{"formula": "TiFeNiZn", "sg": "F-43m", "xc": "DFT-PBEsol", "minimum optical phonon frequency ω_min at the Γ point (imaginary modes negative) [cm^-1]": 227.3}
{"formula": "trigonal Sr₂CoZnO₂Te₂", "sg": "P3m1", "xc": "DFT (LDA)", "remark": "doubtful: it includes the strain energy of another functional's geometry", "formation energy from the elements [eV/atom]": -1.55}
{"formula": "triclinic KCdFBrCl", "sg": "P1", "xc": "DFT-HSE06", "remark": "doubtful: it includes the strain energy of another functional's geometry", "energy difference ΔE with respect to the Pm arrangement having 57% dissimilar-atom pairs [meV atom⁻¹]": 0.155}
{"formula": "BaAg2Ge2", "sg": "I4/mmm", "case": "+0.8% uniaxial strain along [100]", "lab value": "unstrained BaAg2Ge2 (I4/mmm): volume 22.42 Å³/atom (diffraction)", "xc": "DFT-PBEsol", "volume [Å3/atom]": 22.2}
{"formula": "monoclinic B₆As₅Sb", "sg": "Cm", "case": "(001) plane strained biaxially by -1%", "xc": "GFN1-xTB (tight binding)", "volume [Å3/atom]": 13.4}
{"formula": "monoclinic C₂H₆Mg", "sg": "P2₁/c", "case": "lattice parameters set to C₂H₆Zn values", "xc": "rVV10", "effective mass of electrons [mₑ]": 0.58}
{"formula": "Mg2SnZnO4", "sg": "P2/m", "case": "at 4 GPa", "xc": "DFT-PBEsol", "volume [Å3/atom]": 11.0}
{"formula": "La2Fe2CoPtB4", "sg": "C222", "case": "-0.75% uniaxial strain along [001]", "xc": "DFT-r2SCAN", "longest B bond length in the first coordination shell [Å]": 2.112, "average lateral strain [%]": 0.183}
{"formula": "tetragonal NiIr₇", "sg": "I4/mmm", "xc": "GFN1-xTB (tight binding)", "K0 [GPa]": 186}
{"formula": "hexagonal ordered InSb₀.₅As₀.₅", "sg": "P6̄m2", "case": "at a pressure of 3 GPa", "lab value": "InSb0.5As0.5 (alloy, zinc blende, F-43m): band gap 0.11 eV (film, 5 K, magneto-infrared transmission)", "xc": "DFT-r2SCAN", "theoretical E_gap [eV]": 0.00}
{"formula": "rhombohedral ordered Hg₀.₅Zn₀.₅S", "sg": "R3m", "xc": "DFT-PBEsol", "minimum optical phonon frequency ω_min at the Γ point (imaginary modes negative) [cm^-1]": 37.76}
{"formula": "rhombohedral SnIn₂Se₄", "sg": "R3m", "case": "R3m ordering, 10% unlike pairs", "xc": "r2SCAN+rVV10", "calculated density [g/cm3]": 6.117, "average nearest-neighbor distance ⟨dNN⟩ [Å]": 2.751, "a-axis lattice constant [Å]": 4.004, "unit cell dimension c [Å]": 77.91}
{"formula": "tetragonal PdIn₂F₅", "sg": "P4/mmm", "case": "(001) plane strained biaxially by +2%", "xc": "DFT-PBEsol", "DOS near EF (about ±0.2 eV) [states/eV per atom]": 0.068, "total energy per atom referenced to zero strain [meV atom⁻¹]": 0.745, "avg. in-plane stress (+ = tension) [GPa]": 0.787}
{"formula": "Ni5Co2Sn", "sg": "I4/mmm", "xc": "DFT (LDA)", "DOS near EF (about ±0.2 eV) [states/eV per atom]": 1.070, "spin polarization near EF [%]": -52.62, "largest on-site spin moment [μB]": 1.550}
{"formula": "triclinic C₄H₁₂I₄N₂", "sg": "P1̄", "case": "at a pressure of 1.5 GPa", "xc": "DFT-HSE06", "theoretical E_gap [eV]": 2.69}
{"formula": "YGa3Al2N6", "sg": "C222", "xc": "PET-OMAD-S (machine-learned potential)", "Hill shear modulus [GPa]": 66.64, "E_VRH [GPa]": 176.7, "Poisson's ratio (Hill)": 0.326, "isotropic aggregate VP [km s⁻¹]": 7.161, "aggregate shear-wave velocity VS [km s⁻¹]": 3.643, "elastic Debye temperature θD [K]": 530.6}
{"formula": "orthorhombic HfRhPb", "sg": "Pnma", "xc": "DFT-PBEsol", "K0 [GPa]": 114}
{"formula": "tetragonal NiSi", "sg": "P4/mmm", "lab value": "NiSi (Pnma): volume 12.10 Å³/atom (diffraction)", "xc": "DFT-r2SCAN", "volume [Å3/atom]": 10.9}
{"formula": "monoclinic Ni₃PdSn₃", "sg": "Cm", "xc": "optPBE-vdW", "theoretical E_gap [eV]": 0.00}
{"formula": "KSeO4", "sg": "P-1", "xc": "DFT-PBEsol", "volume [Å3/atom]": 17.5}
{"formula": "NiV2S4", "sg": "C2/m", "xc": "AM05", "volume [Å3/atom]": 14.0}
{"formula": "CrNi2Al3", "sg": "P4/mmm", "xc": "DFT-r2SCAN", "remark": "not the ground state", "formation energy from the elements [eV/atom]": -0.48}
{"formula": "bismuthinite (Bi₂S₃)", "sg": "Pnma", "case": "(100) plane strained biaxially by +3%", "xc": "rev-vdW-DF2", "directional harmonic mean hole mass ⟨1/mh*⟩⁻¹ [mₑ]": 1.404, "total energy per atom referenced to zero strain [meV atom⁻¹]": 10.76, "avg. in-plane stress (+ = tension) [GPa]": 2.233}
{"formula": "rhombohedral LiVSe₂", "sg": "R3m", "case": "(0001) plane strained biaxially by +1.5%", "xc": "DFT (LDA)", "directional harmonic mean hole mass ⟨1/mh*⟩⁻¹ [mₑ]": 1.147, "total energy per atom referenced to zero strain [meV atom⁻¹]": 3.927, "avg. in-plane stress (+ = tension) [GPa]": 2.687}